First-principles data

Compound & Symmetry & Functional & Formation energy [eV/atom] & experiment \\
\hline
CsPO3 & P-421c & r²SCAN0 & -2.5 & CsPO3 (P21/c): formation enthalpy -1241 kJ/mol (298.15 K, National Bureau of Standards evaluation) \\
grattarolaite (Fe3O3(PO4)) & R3m & r²SCAN+U & -2.0 & - \\
Co1 Cu1 Fe1 Ni1 O4 & P21/c & r²SCAN+U & -1.2 & - \\
Br2 F2 Mo1 & Cmce & r²SCAN+U+rVV10 & -1.6 & - \\
O7 Sb1 V1 Zr1 & P21 & r²SCAN+rVV10 & -2.5 & - \\
Mg3ZnO4 & Cm & DFT (r2SCAN) & -2.6 & - \\
Hf1 O5 Ti2 & P21/c & r²SCAN+U & -3.4 & - \\
AlGeBi & P2/m & r²SCAN+rVV10 & 0.1 & - \\
Cr3 N8 Th4 & I4/mmm & DFT (PBEsol) & -1.4 & - \\
Ag22Cd14Zn8S9 & P-4m2 & r²SCAN+rVV10 & -0.3 & - \\
Co1 Ga2 Mn1 & I4/mmm & DFT (r2SCAN) & -0.2 & - \\
S2 Se4 V3 & P-6m2 & r²SCAN+rVV10 & -0.9 & - \\
FeSc2TaS6 & P-31m & hybrid DFT (HSE06) & -1.5 & - \\
InMoO3 & P21/m & DFT (r2SCAN) & -1.8 & - \\
In1 O3 Ti1 & P-31m & r²SCAN+U & -2.6 & - \\
C1 O6 Sn1 Zn2 & P-1 & r²SCAN+rVV10 & -1.6 & - \\
As3 Ba1 La3 S1 & P63/mmc & DFT (r2SCAN) & -1.7 & - \\
Cu5 O4 Sc1 & P21/c & DFT (r2SCAN) & -1.3 & - \\
In1 O6 Sb1 Zr1 & P21 & r²SCAN+rVV10 & -2.4 & - \\
C1 O4 Zr3 & P21/m & r²SCAN+rVV10 & -3.1 & - \\
ZrNbSi2 & P21/c & DFT (r2SCAN) & -0.8 & - \\
Ge1 O6 W2 & C2/c & DFT (r2SCAN) & -2.0 & - \\
H2Si2CO3 & R3m & r²SCAN+rVV10 & -1.8 & - \\
Cs1 Fe1 O2 & P21 & r²SCAN+U & -1.7 & - \\